First-principles data

crystal  space group  case  functional  remark  result  measured
rhombohedral CsGeBr3  R3m  (01-15) surface  r²SCAN+rVV10  -  surface energy 0.2 J m⁻²  -
Nb2V10Au3Hg  Fmm2  -  r2SCAN meta-GGA  -  volume 15 Å3/atom  -
orthorhombic O5 Sn1 V2  Cmcm  -  r²SCAN+U+rVV10  -  site magnetic moment (max.) 1.47 μB; magnetisation μ_0M 0.00 T; ferromagnetic stabilization energy relative to the lowest competing magnetic order -11 meV per magnetic atom  -
monoclinic Cu2 Ni1 O5 W1  P2_1/m  -  r²SCAN+U  -  mass per unit volume 6.13 g cm⁻³; decomposition energy ΔE_d (compound minus competing phases) 147 meV/atom  -
TiMnRu2  Fm-3m  (110) surface  r2SCAN meta-GGA  -  workfunction 4.6 eV  -
triclinic Ba3 Mo1 O1 Se4  P-1  -  r2SCAN meta-GGA  -  site magnetic moment (max.) 0.21 μB; ferromagnetic stabilization energy relative to the lowest competing magnetic order -11 meV per magnetic atom  -
tetragonal Bi1 O1 S2 Y1  P4/nmm  -  HSE06 hybrid DFT  -  calculated smallest direct gap 1.14 eV  -
Bi2S5  P21  -  r²SCAN+rVV10  -  formation energy per atom -0.3 eV atom⁻¹  -
Sc2WTe5  P1  -  r²SCAN+rVV10  -  volume 28 Å3/atom  -
rhombohedral Bi1 Ga1 O3  R3c  -  r2SCAN meta-GGA  -  rigidity modulus 39 GPa; elastic modulus (E) 105 GPa  -
monoclinic O5 V2  C2/m  -  HSE06 hybrid DFT  -  calculated smallest direct gap 3.31 eV  O5 V2 (Pmmn): smallest direct gap 2.3 eV (powder, diffuse reflectance)
Mg4SnB2  R3m  -  r2SCAN meta-GGA  -  mass per unit volume 3.38 g cm⁻³; decomposition energy ΔE_d (compound minus competing phases) 68 meV/atom; atomisation energy per atom 3.33 eV atom⁻¹; electronic DOS g(E_F) 0.28 per eV per atom  -
(310)-oriented tetragonal Al3 Mn1 Ti4 surface  P4/mmm  -  r2SCAN meta-GGA  -  surface energy 2.1 J m⁻²  -
SrLaMo  Pbcm  -  r2SCAN meta-GGA  -  volume 37 Å3/atom  -
monoclinic Br4 Cl2 Cs2 Er1 In1  P2_1/c  -  r²SCAN+rVV10  4f moments left out  net magnetization 0.0 Bohr magnetons per atom  -
trigonal Al1 As1 Ni1 Se1  P3m1  -  r²SCAN+rVV10  -  calculated E_g 0.0 eV  -